PBE0@PBE predicts that NaLaZr2O6 (space group I-42m, no. 121) has a calculated smallest direct gap of 6.439 eV.

Experimentally, ZnS (P63mc) has a band gap of 3.85 eV (4H). HSE06 hybrid DFT gives 4H-ZnS (space group P6_3mc, no. 186) (started as P63mc (form 1)) a calculated band gap of 3.4 eV.

PBE+D3(BJ) gives Zn4S3O (space group P3m1, no. 156) (-2% biaxial strain in the (0001) plane) a volume of 17 Å³ per atom.

GGA-PBEsol gives VNbS4 (space group P2/m, no. 10) a shortest distance from V to another atom of 2.320 Å.

r2SCAN meta-GGA gives YPb3 (space group Pm-3m) a shear modulus (Hill average) of 9.45 GPa, a Young's modulus (Hill average) of 26.79 GPa, an elastic constant C11 of 58.26 GPa, an elastic constant C12 of 52.66 GPa, an elastic constant C44 of 19.99 GPa and a Poisson's ratio (Hill average) of 0.418.

GGA-PBEsol gives K2HgAs (space group P6_3/mmc, no. 194) a volume of 31 Å³ per atom.

In experiments on GeO2 (rutile, P42/mnm), the band gap is 4.68 eV. HSE06@PBE predicts that GeO2 (space group C2, no. 5) has a calculated smallest direct gap of 5.461 eV.

PET-OMat-S (machine-learned potential) predicts that SnSi4C5 (space group I-4) has a volume of 11 Å³ per atom.

HSE06 hybrid DFT gives Sc2AsPO8 (space group I-4m2) a calculated band gap of 5.8 eV.

When Ni2Si (Pnma) is measured, a = 5.009 Å (powder, X-ray diffraction, on the paper's own axes) and the density is 7.4 g/cm³ (300 K). GGA-PBEsol predicts that Ni2Si (space group Pnma) has a lattice constant a of 4.907 Å, a lattice constant b of 3.703 Å, a lattice constant c of 7.011 Å, a density of 7.585 g/cm³ and a mean distance to the nearest neighbour of 2.302 Å.

GGA-PBE predicts that Nd6Co6As17 (space group I-43m) has a volume of 20 Å³ per atom.

GGA-PBEsol gives NbMoN2 (space group P-3m1, no. 164) (-2% uniaxial strain along [0001]) a density of states within about 0.2 eV of the Fermi level of 0.377 states/eV per atom, an energy relative to the unstrained cell of 9.784 meV/atom and a uniaxial stress, positive in tension of -15.02 GPa.

r2SCAN meta-GGA gives Co3TlN (space group Pm-3m, no. 221) (spins ferromagnetic) a net magnetic moment of 0.7 μB per atom.

SevenNet-0 (machine-learned potential) predicts that Hf2CoNi3Si4 (space group C222) has a shear modulus (Hill average) of 41.90 GPa and a Young's modulus (Hill average) of 116.3 GPa.

CHGNet 0.3.0 (machine-learned potential) gives HfTiSi2 (space group Pmc21) (+2.4% uniaxial strain along [100]) a volume of 16 Å³ per atom.

GGA-PBE gives TaNbC2 (space group R-3m, no. 166) (+3.6% biaxial strain in the (0001) plane, other dimensions held) a density of states within about 0.2 eV of the Fermi level of 0.379 states/eV per atom, a mean Fermi velocity of 6.770 10⁵ m/s, an energy relative to the unstrained cell of 61.44 meV/atom and a mean in-plane stress, positive in tension of 22.58 GPa.

In the lab, Li3Sb (Fm-3m) shows a smallest direct gap of 3.1 eV (film, optical). HSE06@PBE predicts that hexagonal Li3Sb (space group P6_3/mmc, no. 194) (at 4.5 GPa) has a calculated smallest direct gap of 2.505 eV.

As measured, AgF2 (Pbca) has a formation enthalpy of -360 kJ/mol (298 K). PET-MAD-S 1.6 (machine-learned potential) gives AgF2 (space group P4_2/mnm, no. 136) (remark: doubtful: it includes the strain energy of another functional's geometry) a formation energy of -1.3 eV per atom.

PBE+D3(BJ) predicts that demicheleite-(Br) (BiSBr) (-1.5% biaxial strain in the (100) plane) has an energy relative to the unstrained cell of 2.440 meV/atom and a mean in-plane stress, positive in tension of -0.967 GPa.

MACE-MPA-0 (machine-learned potential) predicts that SnSi5 (space group Imm2, no. 44) (at 1.5 GPa) (remark: without LO-TO splitting) has a highest zone-center phonon frequency of 436 cm⁻¹.

GGA-PBEsol gives ZrNb3O8 (space group Cm, no. 8) (on the lattice of ZrTi3O8) a calculated band gap of 0.0 eV.

GGA-PBE predicts that Ni2Cu3Co3 (space group P-6m2) has a density of states within about 0.2 eV of the Fermi level of 1.642 states/eV per atom, a spin polarisation near the Fermi level of -79.62 % and a largest spin moment on one atom of 1.768 μB.

mBJ predicts that ScAlO3 (space group Cm, no. 8) (on the lattice of ScGaO3) has a calculated band gap of 4.3 eV.

GGA-PBEsol predicts that Re (space group P6_3/mmc, no. 194) (remark: without LO-TO splitting) has a highest zone-center phonon frequency of 178 cm⁻¹.

vdW-DF-cx predicts that RhSi (space group P2_1/c, no. 14) (-1.5% biaxial strain in the (100) plane, other dimensions held) (remark: doubtful) has a density of states within about 0.2 eV of the Fermi level of 0.077 states/eV per atom.

Measurements on unstrained LiAlO2 (P41212) find a volume of 10.52 Å³/atom (diffraction). GGA-PBE gives alpha-LiAlO2 (space group R-3m) (+2% biaxial strain in the (0001) plane) a volume of 9 Å³ per atom.

GGA-PBE predicts that Li2TaNbO6 (space group R-3) (at 3 GPa) has a volume of 11 Å³ per atom.

PET-OMat-S (machine-learned potential) predicts that Si2GeC (space group P-4m2, no. 115) (+0.8% uniaxial strain along [110]) has a volume of 15 Å³ per atom.

GGA-PBEsol gives CsPbBrCl2 perovskite (space group P4/mmm, no. 123) (+0.75% uniaxial strain along [001]) a hole mass (harmonic mean over directions) of 0.165 m_e, an energy relative to the unstrained cell of 0.284 meV/atom and a uniaxial stress, positive in tension of 0.380 GPa.

GGA-PBE predicts that AgAu2 (space group Cmcm) (+1% biaxial strain in the (001) plane) has a density of states within about 0.2 eV of the Fermi level of 0.289 states/eV per atom, an energy relative to the unstrained cell of 1.045 meV/atom and a mean in-plane stress, positive in tension of 0.754 GPa.

r2SCAN+D3(BJ) predicts that AuAg2In (space group P3m1) (+2.4% biaxial strain in the (11-20) plane) (remark: doubtful: it includes the strain energy of another functional's geometry) has an energy relative to the unstrained cell of 8.736 meV/atom.

GGA-PBEsol predicts that Sc2InAlN4 (space group P2/m, no. 10) (+3.6% shear strain between [100] and [010]) (remark: doubtful) has a mean electron effective mass of 0.50 electron masses.